Calculated properties

| formula | symmetry | case | measured | theory | remark | calculated bandgap [eV] |
|---|---|---|---|---|---|---|
| InTaN$_2$ | I$\bar{4}$2d | - | - | DFT (r2SCAN) | - | 1.17 |
| SiPCl | Pnnm | - | - | hybrid DFT (HSE06) | - | 3.21 |
| Ra$_2$ZnTeO$_6$ | Fm$\bar{3}$m | - | - | DFT (r2SCAN) | - | 1.18 |
| CsYO$_2$ | P6$_3$mc | - | - | DFT (r2SCAN) | - | 3.28 |
| elpasolite Cs$_2$NaScF$_6$ | Fm$\bar{3}$m | - | - | hybrid DFT (HSE06) | - | 9.44 |
| Ba$_2$ZnSe$_3$ | Pnma | - | - | r²SCAN+rVV10 | - | 2.12 |
| NaLi$_2$AlAs$_2$ | I$\bar{4}$2d | start: r²SCAN | - | GW (G0W0 from r²SCAN) | - | 2.57 |
| LuPO4 | Cmcm | - | LuPO4 (I41/amd): optical gap 8.6 eV (host exciton creation energy) | hybrid DFT (HSE06) | - | 7.68 |
| SrAs | P6$_3$/mmc | - | - | hybrid DFT (HSE06) | - | 0.60 |
| La3Ga | Pm-3m | - | band gap 0 eV (Cu3Au type, a metal, no gap) | r²SCANh | - | 0.00 |
| W$_2$Sb$_3$O$_9$(BO$_3$) | P1 | - | - | hybrid DFT (HSE06) | - | 3.41 |
| CsCuIn2S4 | I-4m2 | - | - | hybrid DFT (HSE06) | - | 1.64 |
| Y$_3$Cu$_3$Sb$_4$ | I$\bar{4}$3d | - | - | hybrid DFT (HSE06) | - | 0.63 |
| LiSi$_2$As$_3$ | Cc | - | - | GW (G0W0 from r²SCAN) | - | 1.45 |
| RbCuSe | Cmcm | - | - | r²SCAN+rVV10 | - | 1.74 |
| Na$_3$TaTe$_4$ | I$\bar{4}$3m | - | - | hybrid DFT (HSE06) | - | 1.41 |
| Ra$_2$YSbO$_6$ | Fm$\bar{3}$m | - | - | hybrid DFT (HSE06) | - | 5.44 |
| Ba$_3$Al$_2$F$_{12}$ | Pnnm | - | - | hybrid DFT (HSE06) | - | 9.21 |
| Zr$_2$PdH$_2$ | I4/mmm | - | - | DFT (r2SCAN) | - | 0.00 |
| BaTl$_2$Sb | P4/mmm | - | - | DFT-PBEsol | - | 0.00 |
| Bi$_2$OS$_2$ | P4/nmm | - | band gap 0.99 eV (tetragonal layered, CeOBiS2 type, powder, diffuse reflectance) | hybrid DFT (HSE06) | - | 1.30 |
| calcium thiocyanate | P4$_2$/nmc | - | - | hybrid DFT (HSE06) | - | 4.84 |
| PrYO$_3$ | Pnma | - | - | hybrid DFT (HSE06) | 4f levels left out | 6.26 |
| Pb$_3$BeO$_4$ | P6$_3$ | - | - | hybrid DFT (HSE06) | - | 3.41 |
| OsP$_2$O | P2$_1$/m | - | - | hybrid DFT (HSE06) | - | 0.30 |
| SrHfN$_2$ | P4/nmm | - | - | hybrid DFT (HSE06) | - | 2.60 |
| TaO(AsO$_4$) | P2$_1$2$_1$2$_1$ | - | - | evGW0 | - | 6.34 |
| vanadium dioxyfluoride | Pc | - | - | hybrid DFT (HSE06) | - | 3.14 |
| Hf$_2$N$_2$Se | Immm | - | - | hybrid DFT (HSE06) | - | 2.96 |
| VO2(OH) | Cc | - | - | hybrid DFT (HSE06) | - | 3.78 |
| Ca2RhH6 | I4/mmm | - | - | DFT (r2SCAN) | - | 0.00 |
| PbLa$_2$S$_4$ | I$\bar{4}$2d | - | - | hybrid DFT (HSE06) | - | 2.79 |